Computed values

We ran r²SCAN+D3(BJ) on barium yttrium oxide in No. 227 and found that its hole effective mass (harmonic mean over directions) is 1.421 mₑ.

When GaCuAu₄As in No. 123 is calculated with DFT (r2SCAN), the average volume per atom is 18 Å^3/atom.

We ran LAK on NiFeMn₂ in No. 25 (at 2 GPa) and found that its mean density of states in a window of roughly ±0.2 eV centred on E_F is 1.063 states/eV per atom and its average Fermi velocity is 2.235 10⁵ m/s.

When Zn₂KBS₃Cl₂ in No. 155 is calculated with DFT (r2SCAN), the hole effective mass (harmonic mean over directions) is 1.038 mₑ.

When Zn₄BeS₅ in No. 119 (+2.4% biaxial strain in the (001) plane) is calculated with HISS (remark: without LO-TO splitting), the highest Γ-point phonon frequency is 560 cm^-1.

When TiZrSr₂N₄ in No. 99 (on the lattice of Ba2ZrTiN4) is calculated with DFT-PBEsol, the computed E_g (direct) is 0.869 eV.

When HfScN₂ in No. 194 is calculated with PET-OMat-S (machine-learned potential), the average volume per atom is 12 Å^3/atom.

When Pb2O3 in P21/c (at 12 GPa) is calculated with DFT (r2SCAN), the cell parameter a is 7.324 angstrom, the cell length b is 5.515 angstrom, the c is 7.576 angstrom, the ρ is 10.92 g/cc, the avg. NN distance r_NN is 2.143 angstrom and the shortest bond length from Pb to its first coordination sphere is 2.073 angstrom. Experiment gives Pb2O3 (P21/c) at ambient pressure a density of 10.05 g/cm³ (298 K).

We ran PET-OMat-S (machine-learned potential) on Hg₂ZnAu₆Pt₃ in No. 35 (-1% biaxial strain in the (100) plane) and found that its energy relative to the unstrained structure is 0.950 meV per atom and its ⟨σ_∥⟩ (tension positive) is -0.888 GPa.

When Al₃Ga₄NSb₆ in No. 160 is calculated with hybrid DFT (HSE06), the mean density of states in a window of roughly ±0.4 eV centred on E_F is 0.059 states/eV per atom.

We ran N12 on TaK₂SCl₅ in No. 107 (remark: doubtful: it includes the strain energy of another functional's geometry) and found that its E_form is -1.5 eV/atom.

We ran SevenNet-l3i5+D3(BJ) (machine-learned potential) on RhNbGe in No. 216 and found that its average volume per atom is 17 Å^3/atom.

We ran revTPSS on GeBi2Te4 in R-3m (-1.5% uniaxial strain along [0001]) and found that its computed E_g (direct) is 0.592 eV. In experiments on unstrained GeBi2Te4 (R-3m), the optical gap is 0.23 eV (298 K).

We ran r²SCAN+SOC on SnInAgMg in No. 156 and found that its average volume per atom is 24 Å^3/atom.

We ran DFT-PBEsol on In₂Co₃B₂ in No. 65 and found that its lowest zone-center optical phonon frequency (negative if imaginary) is 57.83 cm^-1.

We ran hybrid DFT (HSE06) on CdFr₂H₄ in No. 139 (+3.6% shear strain between [001] and [110]) and found that its computed E_g is 2.3 eV.

We ran DFT (r2SCAN) on AlGa₂AgLa in No. 44 and found that its average volume per atom is 21 Å^3/atom.

We ran HSE06+D3(BJ) on vulcanite CuTe in Pmmn and found that its average Fermi velocity is 8.596 10⁵ m/s.

When SnCoIn₂ in No. 194 is calculated with MACE-MPA-0 (machine-learned potential) (remark: doubtful: the cell is unstable against strain in DFT), the elastic modulus C11 is -27.93 GPa, the elastic modulus C12 is 202.3 GPa, the elastic modulus C13 is 50.30 GPa, the elastic modulus C33 is 89.36 GPa and the elastic modulus C44 is 17.13 GPa.

We ran hybrid DFT (HSE06) on InGa5P6 in P3m1 and found that its computed E_g is 1.7 eV.

We ran sX-LDA on emplectite BiCuS₂ (-0.8% uniaxial strain along [001]) and found that its computed E_g is 1.3 eV. In the lab, unstrained BiCuS2 (Pnma) shows a band gap of 1.65 eV.

We ran hybrid DFT (HSE06) on GeSi3C4 in P-4m2 and found that its computed E_g (direct) is 2.354 eV.

When SnBa₃O in No. 221 (on the lattice of Sr3SnO) is calculated with DFT (r2SCAN), the mean density of states in a window of roughly ±0.2 eV centred on E_F is 0.102 states/eV per atom.

We ran hybrid DFT (HSE06) on Sc2N in P63mc and found that its E_form is -1.4 eV/atom.

We ran PET-MAD-S 1.6 (machine-learned potential) on W₁₀AlNb in No. 2 and found that its B_0 is 219 GPa.

We ran SevenNet-l3i5 (machine-learned potential) on InYNa₂O₄ in No. 10 and found that its E_form is -2.2 eV/atom.

When AlScY₂N₄ in No. 47 is calculated with MACE-MPA-0+D3(BJ) (machine-learned potential), the B_0 is 189 GPa.

We ran B3PW91 on BSi₂As in No. 122 (-0.75% biaxial strain in the (001) plane) and found that its energy relative to the unstrained structure is 1.438 meV per atom and its ⟨σ_∥⟩ (tension positive) is -1.822 GPa.

When CoLuH₆ in No. 166 (+2.25% biaxial strain in the (0001) plane) is calculated with DFT-PBEsol, the total (electronic + ionic) dielectric constant is 72.

When gallium(II) sulfide in No. 58 is calculated with DFT (r2SCAN) (remark: without LO-TO splitting), the highest Γ-point phonon frequency is 399 cm^-1. Experiment gives GaS (hexagonal layered, P63/mmc) a highest zone-centre phonon of 360 cm⁻¹ (300 K, Raman spectroscopy).

When TiZrSi in No. 139 is calculated with DFT (r2SCAN), the mean density of states in a window of roughly ±0.2 eV centred on E_F is 0.904 states/eV per atom, the in-plane Drude plasma frequency is 4.023 eV, the orientation-averaged ρλ product is 10.95 10⁻¹⁶ Ω m², the in-plane ρλ product is 10.68 10⁻¹⁶ Ω m² and the ρλ along the c-axis is 11.53 10⁻¹⁶ Ω m².

When SrBa₃N₄I₂ in No. 1 is calculated with PET-OMat-S (machine-learned potential), the lowest zone-center optical phonon frequency (negative if imaginary) is 52.31 cm^-1.